formula, symmetry, case, expt., method, remark, result
Co2FeS4, "C2/m, No. 12", -, -, SCAN, -, theoretical VBM–CBM gap 0.00 eV
Zn3CdTe4, "P3m1, No. 156", +1.2% biaxial strain in the (0001) plane, -, r²SCAN, -, conduction-band effective mass 0.12 m₀
NbTaN2, "Pmma, No. 51", -0.5% uniaxial strain along [010], -, LAK, -, D(E) averaged from about 0.2 eV below to about 0.2 eV above E_F 0.144 states/eV per atom
wurtzite aluminum nitride, -, +3% biaxial strain in the (0001) plane, unstrained AlN (P63mc): electronic permittivity = 4.6, r2SCAN+D4, -, wavenumber of the lowest-lying optical phonon at the Brillouin zone centre (negative if imaginary) 260.3 cm-1; average electronic part of the relative permittivity 4.265
AlCuCo, "Pm, No. 6", at 5 GPa, -, PBE, -, average volume per atom 12.0 Å³ per atom
SnGaNi3, "R-3m, No. 166", -, -, PBE, -, formation energy from the elements -0.29 eV per atom
Ag2Li7N3, "R-3m, No. 166", -, -, MACE-MPA-0+D3(BJ) (machine-learned potential), -, c44 21.00 GPa
W3Ta3N4, "P4mm, No. 99", -1% uniaxial strain along [110], -, SCAN, -, D(E) averaged from about 0.2 eV below to about 0.2 eV above E_F 0.257 states/eV per atom
Al2Sc3N5, "R-3m, No. 166", -1% biaxial strain in the (11-20) plane, -, PBE, -, average volume per atom 10.2 Å³ per atom
W6CoCu, Pm-3, -, -, MS2, doubtful, average volume per atom 14.4 Å³ per atom
CdZnF4, -, "sheet, +2.4% uniaxial strain along a shortest lattice vector", -, HSE06@PBE, -, electron affinity 4.32 eV
SnSi7, "Pm, No. 6", +1% biaxial strain in the (001) plane, -, PBEsol, -, average volume per atom 21.9 Å³ per atom
MgSnO2, "Cm, No. 8", -, -, PBE+D3(BJ), -, formation energy from the elements -1.91 eV per atom
NiPt2Fe, "Cmmm, No. 65", "+2% biaxial strain in the (001) plane, other dimensions held", -, PBE, -, net magnetization 0.00 μB per atom
cubic NbSrO3, -, -, NbSrO3 (Pnma): volume = 13.07 Å³/atom (diffraction), LDA, -, average volume per atom 13.0 Å³ per atom
SbBN2, P-3m1, -, -, rev-vdW-DF2, -, density ρ 4.728 g/cm3; mean nearest-neighbour distance 1.840 Å; a-axis lattice constant 2.859 Å; unit-cell parameter c 15.94 Å; average of the 3 shortest interatomic distances from the Sb site 2.030 Å